Computed values

Q: What does PBE+SOC give for a free-standing 2D crystal of ZrSnSe4 (biaxial strain ε_∥ = +1.6%)?
A: The density of states within about 0.2 eV of the Fermi level is 0.207 states/eV per atom.

Task: estimate the MACE-MPA-0 (machine-learned potential) result for CoMnSb in I-4m2 (remark: not the ground state).
Answer: volume 16.8 Å³ per atom

Task: estimate the MACE-MPA-0 (machine-learned potential) result for In2GaP3 in I-4m2.
Answer: bulk modulus 71 GPa

Q: What does GFN1-xTB (tight binding) give for AlB4N4P in R3m (-0.75% biaxial strain in the (0001) plane)?
A: The volume is 8.1 Å³ per atom.

Task: estimate the rev-vdW-DF2 result for FeNbSe4 in P-6m2.
Answer: density of states within about 0.2 eV of the Fermi level 0.726 states/eV per atom, spin polarisation near the Fermi level -15.54 % and largest spin moment on one atom 1.577 μB

Task: estimate the DFT (r2SCAN) result for ordered Cd0.8Hg0.2Se in I-4m2 ((100) in-plane biaxial strain of +1%).
Answer: volume 29.4 Å³ per atom

Q: What does DFT-PBE give for Sr2NCl (strontium nitride chloride) in R-3m?
A: The static dielectric constant is 15.9.

Task: estimate the MACE-MPA-0 (machine-learned potential) result for MnCo2B in Pnma.
Answer: volume 9.6 Å³ per atom

Task: estimate the DFT-PBE result for PtNiGe2 in Pmc21 (+1.2% biaxial strain in the (001) plane).
Answer: lattice constant a 3.651 Å, lattice constant b 6.147 Å, lattice constant c 5.519 Å, density 10.70 g/cm³, mean distance to the nearest neighbour 2.431 Å and shortest distance from Ni to its first shell of neighbours 2.415 Å

Task: estimate the DFT-PBE result for TiC in P63mc.
Answer: density of states within about 0.2 eV of the Fermi level 0.124 states/eV per atom

Task: estimate the DFT (LDA) result for Cu2In2HfSnO8 in Imm2.
Answer: calculated band gap 0.00 eV

Q: What does LAK give for CuZn2O3 in P3m1?
A: The density of states within about 0.4 eV of the Fermi level is 0.436 states/eV per atom.

Task: estimate the DFT-PBEsol result for orthorhombic lanthanum scandate (ε = +3% along [001], all other strain components zero).
Answer: mean distance to the nearest neighbour 2.170 Å, shortest distance from La to its first shell of neighbours 2.404 Å and longest distance from La to its first shell of neighbours 2.908 Å

Q: What does rigid-ion Morse (force field) give for ordered Sn0.25Si0.75O2 in C2?
A: The volume is 14.8 Å³ per atom.

Q: What does SevenNet-l3i5+D3(BJ) (machine-learned potential) give for α-aluminium arsenate ((0001) in-plane biaxial strain of +4.5%)?
A: The energy relative to the unstrained cell is 10.18 meV/atom and the mean in-plane stress, positive in tension is 2.459 GPa.

Task: estimate the DFT (r2SCAN) result for Ti3AlN in Pm-3m ((001) in-plane biaxial strain of -0.75%).
Answer: energy relative to the unstrained cell -0.089 meV/atom and mean in-plane stress, positive in tension 1.160 GPa

Q: What does SevenNet-0 (machine-learned potential) give for Ti3WSi8 in Amm2?
A: The formation energy is -0.45 eV per atom.

Q: What does WC give for NaBiO2 in R-3m?
A: The hole mass (harmonic mean over directions) is 2.422 m_e.

Task: estimate the BLYP result for Sr2HfSiO6 in P4/mmm (at a pressure of 5 GPa).
Answer: volume 12.3 Å³ per atom

Q: What does WC give for In6WO12 in R-3 (ε_[11-20] = +2%, uniaxial)?
A: The calculated band gap is 1.91 eV.

Task: estimate the DFT-PBEsol result for ordered Cd0.2Zn0.8O in Cm (remark: doubtful: the gap is so narrow that the bands may be inverted).
Answer: hole mass (harmonic mean over directions) 0.183 m_e

Task: estimate the DFT (LDA) result for MgZnO2 in P3m1 (remark: doubtful).
Answer: lowest optical phonon at the zone centre (negative if imaginary) 127.0 cm⁻¹

Q: What does DFT-PBE give for BaPbSn2O6 in Amm2 (+1% biaxial strain in the (001) plane)?
A: The calculated smallest direct gap is 1.173 eV.

Task: estimate the DFT-PBE result for MgMnO2 in R3m.
Answer: density 3.557 g/cm³, mean distance to the nearest neighbour 2.019 Å, lattice constant a 3.315 Å, lattice constant c 32.74 Å and mean distance from the Mn site to its 4 nearest neighbours 2.063 Å

Task: estimate the DFT-PBEsol result for WN in P63mc.
Answer: density of states within about 0.2 eV of the Fermi level 0.680 states/eV per atom, mean Fermi velocity 3.584 10⁵ m/s and energy relative to the NiAs type structure 186.1 meV/atom

Q: What does DFT-PBEsol give for LiScAlNbO6 in Pm?
A: The calculated smallest direct gap is 3.880 eV.

Task: estimate the DFT-PBE result for Mg2In3As3 in P4mm (remark: doubtful).
Answer: density of states within about 0.2 eV of the Fermi level 0.363 states/eV per atom

Task: estimate the DFT (r2SCAN) result for Sr2TiSnO6 in I4/m.
Answer: volume 12.6 Å³ per atom

In the lab, GeO2 (P3221) shows a volume of 13.54 Å³/atom (298 K, diffraction).
Q: What does MACE-MPA-0 (machine-learned potential) give for alpha-quartz GeO2 in P3221?
A: The volume is 14.4 Å³ per atom.

When Ga2O3 (C2/m) is measured, the smallest direct gap is 4.9 eV (β, ARPES).
Task: estimate the HSE06@PBE result for β-gallium(III) oxide.
Answer: calculated smallest direct gap 4.039 eV

Q: What does DFT-PBE give for La2VMoN4 in P-6m2?
A: The volume is 12.7 Å³ per atom.

Task: estimate the DFT-PBE result for YCrO3 (yttrium chromite) in R-3c ((0001) in-plane biaxial strain of -1%).
Answer: volume 11.0 Å³ per atom